At the r2SCAN meta-GGA level, KInO₂ [R3̄m] shows a volume of 14 Å³ per atom.

At the r2SCAN meta-GGA level, Na₂Ca₅I₁₂ [C2/m] shows a volume of 41 Å³ per atom.

At the GGA-PBEsol level, ScCoAl₅ [P4/mmm] shows a volume of 16 Å³ per atom.

At the r2SCAN meta-GGA level, Nb₂BeGe₂ [P4/mbm] shows a volume of 16 Å³ per atom.

According to r2SCAN+rVV10, SnOF2 [Pnma] has a volume of 14 Å³ per atom.

According to GGA-PBE, CaTc₂Ge₂ [I4/mmm] has a volume of 18 Å³ per atom.

According to r2SCAN+D4, silver(I) tricyanomethanide [Ima2] has a volume of 15 Å³ per atom.

In the lab, LaIr3B2 (P6/mmm) shows a volume of 13.82 Å³/atom (diffraction). According to r2SCAN+rVV10, LaIr3B2 [P6/mmm] has a volume of 14 Å³ per atom.

At the r2SCAN+rVV10 level, ThTe2S [P21/m] shows a volume of 31 Å³ per atom.

According to r2SCAN+rVV10, Hg(SCN)Cl [Pnma] has a volume of 21 Å³ per atom.

According to r2SCAN+rVV10, Sr₃Sb₂O₂Te₄ [C2/m] has a volume of 29 Å³ per atom.

At the r2SCAN meta-GGA level, Sc₂Ir₅P₂ [P4/mmm] shows a volume of 15 Å³ per atom.